Simulation summary

Q: What does optB88-vdW give for a sheet of 4H-NbSe2 (P-6m2) (5 layers)?
A: The work function φ is 5.85 eV.
Measurements on NbSe2 (P63/mmc) find a work function of 5.9 eV.

Q: What does DFT (PBE) give for the (110) surface of monoclinic Nb6C5 (C2/m, #12) (4.5 Å thick)?
A: The work function φ is 3.38 eV.

Task: estimate the DFT-LDA result for a (0001)-oriented film of Ru (around 13 angstroms thick, outermost ruthenium swapped out for iron).
Answer: work function φ 4.89 eV

Q: What does RPBE give for a (010)-oriented film of PdNiSi2 (ca. 11 Å thick, in the ordered crystal's own setting)?
A: The work function φ is 4.49 eV.